With Meep, on r2SCAN, we obtain for LuHfCN in P4/mmm a polarization contrast ratio of the wire grid at a wavelength of 193 nm of 34.3 dB and an optical transmittance of the wire grid at a wavelength of 193 nm of 27 %.
Calculations on K3Na2AlGe2S8 in C2 with HSE06 hybrid DFT yield a calculated direct band gap of 3.83 eV.
Calculations on As2O2S in Pc with r2SCAN+rVV10 yield a bulk modulus of 12 GPa.
Calculations on TlSe-type InGaTe2 in I4/mcm with r2SCAN meta-GGA yield a D_calc of 5.90 g/cc, an energy above the lowest-energy combination of other phases of 103 meV/atom and an E_coh per atom of 2.80 eV per atom.
Calculations on a (120) slab of LaY3Rh3PtSbTe3 in Amm2 with r2SCAN+rVV10 yield an ionization energy of 3.69 eV.
With r2SCAN meta-GGA, we obtain for ScSnSbO6 in Cmmm a mean linear thermal expansion coefficient at 300 K within the full quasi-harmonic approximation (r2SCAN) of 3.9 ppm/K, a percentage of the positive CTE contribution offset by negative-Grüneisen modes at 300 K (r2SCAN) of 11 % and a r2SCAN-calculated κ_ph/CLTE at T = 300 K of 6.81 MW/m.
With r2SCAN+D4, we obtain for V2Te3I4 in P-3m1 a V/N of 33.8 Å³ per atom.
With r2SCAN meta-GGA, we obtain for rhombohedral Lu6MoO12 in R-3 a pressure coefficient of the mean refractive index of 3.09 10⁻³ per GPa, a max. stress optical coefficient (SOC) of 6.23 per TPa, a maximum acousto-optic figure of merit M_2 for longitudinal waves of 2.14 10⁻¹⁵ s³/kg and a largest Brillouin scattering figure of merit n⁷p²/ρv of 111 10⁻⁹ m² s/kg.
Calculations on CuNbMoTe4 in Pbcm (temperature: 600, bands: hse06, carriers: holes, doping: 19) with strained cells' stresses (r2SCAN) yield a longitudinal modulus used as AMSET input of 111 GPa.
With r2SCAN meta-GGA, we obtain for YBiGaSbO7 in Ima2 a G-modulus of 81 GPa and a Young modulus of 207 GPa.
With r2SCAN meta-GGA, we obtain for a (110) slab of VW3 in Fm-3m a vacuum work function of 4.80 eV.
With r2SCAN+U, we obtain for a (11-20) slab of Y4Ni3HfO14 in R-3m (spin polarisation off) an E_surf of 1.97 J/m2.
Calculations on ScV(BO3)2 in R-3 with r2SCAN, at 300 K with vibrations yield a mean atomic volume at T = 300 K (r²SCAN, lattice vibrations included) of 9.59 Å³ per atom.
Calculations on moly disulfide in P63/mmc with HSE06+D3 yield a highest Γ-point phonon frequency without LO–TO splitting (HSE06) of 506 cm⁻¹, a relative contribution of the most intense peak to the total infrared intensity at the HSE06 level of 85 %, an IR intensity of the strongest mode (HSE06) of 60 km/mol per formula unit, a HSE06 total integrated infrared absorption intensity per unit volume of 1.41 km/mol per Å³ and a HSE06 frequency of the most intense IR mode of 409 cm⁻¹. As measured, it has a highest zone-centre phonon of 470 cm⁻¹ (300 K, infrared reflectivity).
Calculations on Li2Si2O5 in P21/c with r2SCAN meta-GGA yield an electronic dielectric constant of 2.49, a lowest optical phonon frequency of 76 cm⁻¹, a highest Γ-point phonon frequency including LO–TO splitting of 1187 cm⁻¹ and a Pekar factor 1/ε_∞ − 1/ε_0 of 0.223.
With r2SCAN+rVV10, we obtain for Cs2KBi in P63/mmc (temperature: 300) a highest principal lattice thermal conductivity (LTC) at 300 K from an r2SCAN phonon BTE calculation of 0.51 W/(m K), a κ_L (avg., isotopically pure, 300 K, r2SCAN-BTE) of 0.49 W/(m K), a 4-phonon to total scattering rate ratio for heat-carrying modes (phonon BTE, r2SCAN, 300 K) of 17.4 %, a κ-weighted median phonon MFP (r2SCAN, BTE, 300 K) of 10.2 nm, a lattice thermal conductivity κ_a at 300 K from r2SCAN BTE calculations of 0.48 W/(m K) and a κ_lat,b (300 K, BTE, r2SCAN) of 0.48 W/(m K).
With r2SCAN+rVV10, we obtain for Si3C in P-4m2 a D_calc of 2.73 g/cc, an energy above the lowest-energy combination of other phases of 410 meV/atom, an E_coh per atom of 5.29 eV per atom and a density of states at the Fermi energy of 0.08 per eV per atom.
With DFT (PBEsol), we obtain for a (001) slab of GaHf2NbO8 in I-42m an E_surf of 1.06 J/m2.
Calculations on Mg4InGa3Sb4Se4 in Pm with r2SCAN+rVV10 yield a calculated energy band gap of 1.12 eV.
Calculations on K4MgP14 in P2/c with LAK yield an E_form of -0.46 eV per atom.
With r2SCAN meta-GGA, we obtain for Fe5SiB2 in I4/mcm a bulk modulus of 205 GPa.
With r2SCAN meta-GGA, we obtain for Li2Cd3GeTe3Se3 in P1 a D_calc of 5.13 g/cc, an energy above the lowest-energy combination of other phases of 36 meV/atom and an E_coh per atom of 2.76 eV per atom.
Calculations on Bi5Pd2Ge3Sb5O30 in C2 with Meep, on r2SCAN+rVV10 with the gap of HSE06 yield an extinction ratio of the wire grid at 193 nm of 56.5 dB.
With anisotropic Eliashberg theory in r2SCAN, we obtain for Ra4Hg2SnBi in P4/mmm an anisotropic Eliashberg T_c (r2SCAN) of 0.3 K.